Computed values

clausthalite (PbSe) ((001) in-plane biaxial strain of -2.4%) was studied in LDA, where its computed band-gap energy equals 0.00 eV. In experiments on unstrained PbSe (rocksalt, Fm-3m), the band gap is 0.26 eV (direct).

wurtzite BeO in P6₃mc, #186 was studied in GW (G0W0@PBE), where its computed band-gap energy equals 10.40 eV. In the lab, BeO (P63mc) shows a band gap of 10.6 eV.

hcp Lu (+1% uniaxial strain parallel to [0001]) was studied in PBEsol, where its computed band-gap energy equals 0.00 eV. Experimentally, unstrained Lu (P63/mmc) has a band gap of 0 eV (a metal, no gap).

NaZnAs in P4/nmm (-2.25% biaxial strain in the (001) plane, other dimensions held) was studied in HSE06@PBE, where its computed band-gap energy equals 1.33 eV.

trigonal AuInPd₂ in P3m1, #156 was studied in PBE, where its computed band-gap energy equals 0.00 eV.

zinc-blende BP in F-43m (-0.5% uniaxial strain along [111]) was studied in HSE06, where its computed band-gap energy equals 2.00 eV. As measured, unstrained BP (F-43m) has a band gap of 2.0 eV (298 K).

ZnHgSe2 in P3m1 (on the lattice of CdHgSe2) was studied in r2SCAN (remark: doubtful), where its computed band-gap energy equals 0.00 eV.

Within HSE06, trigonal Al₃N₄Sc in P3m1, #156 is found to have a computed band-gap energy of 4.38 eV.

Within PBE, fluorite-type F₂Sr ((001) in-plane biaxial strain of -3.6%) is found to have a computed band-gap energy of 6.77 eV.

cubic TeZn (pressurized to 3 GPa) was studied in GW (G0W0@PBE), where its computed band-gap energy equals 2.57 eV. In experiments on TeZn (F-43m) at ambient pressure, the band gap is 2.26 eV (bulk).

Within PBE0@PBE, wurtzite CSi (+3% equibiaxial strain in (0001), other strain components zero) is found to have a computed band-gap energy of 3.99 eV. As measured, unstrained CSi (2H, P63mc) has a band gap of 3.2 eV.

RbLaSe2 in R-3m (on the lattice of RbLaS2) was studied in HSEsol, where its computed band-gap energy equals 2.70 eV.

Within PBEsol, tetragonal AgBr₂Na in P4/mmm, #123 is found to have a computed band-gap energy of 0.81 eV.

rock-salt CdTe was studied in MS2, where its computed band-gap energy equals 0.00 eV. In the lab, CdTe (F-43m) shows a band gap of 1.4 eV (298 K, direct).

hexagonal BN in P-6m2, #187 was studied in LDA, where its computed band-gap energy equals 4.16 eV. In experiments on it, the optical gap is 6.04 eV (deep-UV cryogenic micro-photoluminescence of the exciton).

Within GW (G0W0@PBE), zinc-blende SeZn ((111) in-plane biaxial strain of +2%) is found to have a computed band-gap energy of 1.87 eV. In experiments on unstrained SeZn (cubic, F-43m), the band gap is 2.6 eV.

rock-salt ZrC in Fm-3m (at 16 GPa) was studied in PW91, where its computed band-gap energy equals 0.00 eV.

Within GW (G0W0@PBE), tetragonal O₃PbTi ((001) in-plane biaxial strain of -0.8%) is found to have a computed band-gap energy of 3.60 eV.

Within GLLB-SC, rock-salt SrTe is found to have a computed band-gap energy of 3.33 eV. In experiments on it, the smallest direct gap is 3.6 eV (optical spectroscopy).

rhombohedral N₃Na in R-3m, #166 was studied in GW (G0W0@PBEsol), where its computed band-gap energy equals 7.46 eV.

Within GW (G0W0@PBE), hexagonal Li₃P ((11-20) in-plane biaxial strain of +1.5%) is found to have a computed band-gap energy of 1.44 eV.

Within GW (G0W0@PBE), half-Heusler FeNbSb is found to have a computed band-gap energy of 0.32 eV. In the lab, it shows a band gap of 0.41 eV (room-temperature FTIR reflectance).

Within r2SCAN, tetragonal CMoZr in I4₁md, #109 is found to have a computed band-gap energy of 0.00 eV.

Within HSE06@PBE, cubic CdS in F-43m, #216 is found to have a computed band-gap energy of 2.02 eV. As measured, it has a band gap of 2.4 eV (zincblende, 300 K, direct).